Simulation summary

- Pb2SnSi3Ge6 (P31m), -1.6% (0001) biaxial strain: r2SCAN volume per atom 25 Å³ per atom
- AgIrMoW (Pmm2): SevenNet-0 (machine-learned potential) (remark: doubtful: it relaxed to a cell whose proportions differ from the given one's by over 8%) volume per atom 16 Å³ per atom
- NbP (I41md): PBEsol volume per atom 16 Å³ per atom
- Hg5SSe4 (R3m), -1% uniaxial strain along [0001]: r2SCAN volume per atom 29 Å³ per atom
- CuAu-I ordered InGaAs2 (P-4m2), -1% (001) biaxial strain: PET-OMat-S (machine-learned potential) volume per atom 26 Å³ per atom
- B2 AgMg (Pm-3m), +1.5% (001) biaxial strain: PBE volume per atom 19 Å³ per atom [measured: unstrained AgMg (Pm-3m): volume 17.64 Å³/atom (diffraction)]
- In8PAs7 (I-42m): MACE-MPA-0 (machine-learned potential) volume per atom 29 Å³ per atom
- Al10WNb (R-3), +2% uniaxial strain parallel to [0001]: r2SCAN volume per atom 16 Å³ per atom
- CdPbTe2 (P3m1): r2SCAN volume per atom 41 Å³ per atom
- Ni2Pd2SiGe3 (Pm): PW91 volume per atom 15 Å³ per atom
- CuPt-ordered GaInP2, under an applied pressure of 1 GPa: LDA volume per atom 22 Å³ per atom
- Ga3ScAl2N6 (P31m): LAK volume per atom 12 Å³ per atom